DFT results

HSE06 gives Ag3LaGa2O6 in #12 (-1% [100] uniaxial strain) a calculated band gap of 2.27 eV.
PBEsol gives CaScAu2Ge2 in #164 a calculated band gap of 0.00 eV.
PBEsol gives TaCr4Al3 in #123 a calculated band gap of 0.00 eV.
rev-vdW-DF2 predicts that VPt2S6 in #164 (at a pressure of 2 GPa) has a calculated band gap of 0.00 eV.
TPSSh predicts that NaLa2TlSe3S in P1 has a calculated band gap of 2.08 eV.
r2SCAN predicts that ZnScBi in #129 has a calculated band gap of 0.00 eV.
r²SCAN+D3(BJ) gives PtSeS in #10 (P2/m chemical order, 67% hetero-pairs) a calculated band gap of 0.55 eV.
HSE06 predicts that CoNiAl in P3m1 (remark: doubtful: the cell isn't fully relaxed) has a calculated band gap of 0.00 eV.
BEEF-vdW predicts that YPd5Al2 in #139 (at a pressure of 15 GPa) has a calculated band gap of 0.00 eV.
HSEsol predicts that GeAs2Te4 in R-3m has a calculated band gap of 0.45 eV.
WC predicts that AgPbSeF in #129 (biaxial ε_∥ = -1%, (001) plane) has a calculated band gap of 1.16 eV.
PBEsol+DMFT predicts that La4PdPt3Si4 in P1 (P1 order) has a calculated band gap of 0.00 eV.
HSE06 gives B5N4P in #44 a calculated band gap of 1.42 eV.
HSE06 predicts that InGaZnO4 in #160 has a calculated band gap of 2.96 eV. Experimentally, InGaZnO4 (R-3m) has a band gap of 3.27 eV (powder, optical gap).
HSE06 gives cotunnite-type CdF2 a calculated band gap of 4.99 eV. Experimentally, CdF2 (Fm-3m) has an optical gap of 8.0 eV (reflection spectroscopy).
vdW-DF3-opt2 predicts that Al3GaO4 in #5 (biaxial ε_∥ = +1%, (001) plane) has a calculated band gap of 2.36 eV.
r²SCAN+SOC predicts that Au8In2SnPbSb4 in #65 (shear strain of +4.5% between the [100] and [010] directions) has a calculated band gap of 0.00 eV.
PBEsol predicts that Cs3RbRhO4 in #8 has a calculated band gap of 0.32 eV.
HSE06 gives rhombohedral LaNiO3 a calculated band gap of 0.00 eV. In experiments on LaNiO3 (R-3c), the band gap is 0 eV (a metal, no gap).
GW (G₀W₀@r²SCAN) predicts that ZrTiSe2H2Br2 in #160 (biaxial ε_∥ = -2.25%, (0001) plane) has a calculated band gap of 2.39 eV.
HSE12s gives TiNiAl6 in #12 (C2/m chemical order, 83% hetero-pairs) a calculated band gap of 0.00 eV.
rMGGAC gives Mn3PbGe2 in #191 a calculated band gap of 0.00 eV.
HISS+SOC predicts that SrAu2Zn2 in P4/nmm has a calculated band gap of 0.00 eV.
HSE06 gives PtPdTe3Se in #156 a calculated band gap of 0.00 eV.
r²SCAN+rVV10 predicts that Ba2ScO4 in I4/mmm has a calculated band gap of 0.00 eV.
HSE06 predicts that CrFeH in Pmma (+1.5% biaxial strain in the (100) plane) has a calculated band gap of 0.00 eV.
r2SCAN predicts that KNaCdSnS4 in I-4 has a calculated band gap of 2.49 eV.
HSE06 predicts that chalcopyrite CuAlS2 (biaxial ε_∥ = +0.5%, (001) plane) has a calculated band gap of 3.18 eV. When unstrained CuAlS2 (I-42d) is measured, the band gap is 3.58 eV (single crystal, A exciton series limit, low temperature, exciton reflectivity).
GFN1-xTB (tight binding) gives NbSe2 in #194 (-3% [1-100] uniaxial strain) a calculated band gap of 0.00 eV. When unstrained NbSe2 (P-6m2) is measured, the band gap is 0 eV (a metal, no gap).
HSE12s gives Hf2PdN in #63 (uniaxial strain ∥ [100]: +3%, transverse dimensions constant) a calculated band gap of 0.00 eV.
r2SCAN gives In6AlAs6P in R3m (-2% biaxial strain in the (0001) plane) a calculated band gap of 0.40 eV.
HSE06+D3(BJ) predicts that ScAlTe3 in #36 has a calculated band gap of 1.38 eV.